Computed values

At the DFT (PBE) level, CaMgH4 in P21/m, #11 (under biaxial strain of -0.75% in the (010) plane) shows an atomic volume of 10.6 Å³ per atom.
At the DFT (LDA) level, AuBiTe2 in P3m1, #156 shows an atomic volume of 34.8 Å³ per atom.
In experiments on NiSi (Pnma), the volume is 12.15 Å³/atom (diffraction). At the DFT (PBEsol) level, NiSi in P63/mmc, #194 shows an atomic volume of 15.0 Å³ per atom.
At the DFT (PBE) level, TbNi9In2 in P4/mbm, #127 shows an atomic volume of 13.6 Å³ per atom.